LaScO3 (space group R-3c), pressure: 2 GPa by DFT (LDA) -> ΔV/V0 -1.108 %
Lu3InN4 (space group C2/c) by DFT-PBE (remark: doubtful: it includes the strain energy of another functional's geometry) -> relative energy vs. the C2/m ordering with 42% heteroatomic pairs -1.129 meV/atom
FeMnCdPb (space group P4mm), pressure: 3 GPa by WC -> magnetic moment per atom 1.45 Bohr magnetons per atom
KInSe2 (space group I-42d), +2% isotropic strain within the (001) plane by r²SCAN+D4 -> calculated Eg (direct) 1.685 eV; vs measured: KInSe2 (C2/c): optical gap 2.71 eV (at an unstated temperature, from a Tauc plot of absorption, on a film)